Computed values

- Ti4Si2PbGe (space group Pmmm), periodic 1/1 multilayer: GGA-PBE (remark: doubtful: the cell's symmetry or starting geometry may have kept it from a lower structure) volume per atom 16.9 Å³ per atom
- Cs2WBr6 (space group Fm-3m): GGA-PBEsol volume per atom 32.6 Å³ per atom [experiment: volume = 34.34 Å³/atom (diffraction)]
- Y3Si2F (space group P-4m2): PET-MAD-S 1.6 (machine-learned potential) volume per atom 23.6 Å³ per atom
- LaYNi2C4 (space group Pmm2), periodic 1/1 multilayer: GGA-PBE mean nearest-neighbour (NN) distance of yttrium for a coordination number of 14 2.855 Å
- TiSe2, sheet, two layers, turned 180°, Se over Ti: GGA-PBE E_vac − E_CBM 5.65 eV
- SnSe2, 2D sheet, bilayer, 0° twist, Se over deeper-lying Se: r²SCAN+D3(BJ) E_vac − E_CBM 5.28 eV
- Pd2SnPtTe4 (space group Pm), periodic 1/1 multilayer: GGA-PBEsol volume per atom 23.5 Å³ per atom
- Bi2ScAlO6 (space group R3m), 1 + 1 superlattice: DFT-LDA electron effective mass m* 0.38 mₑ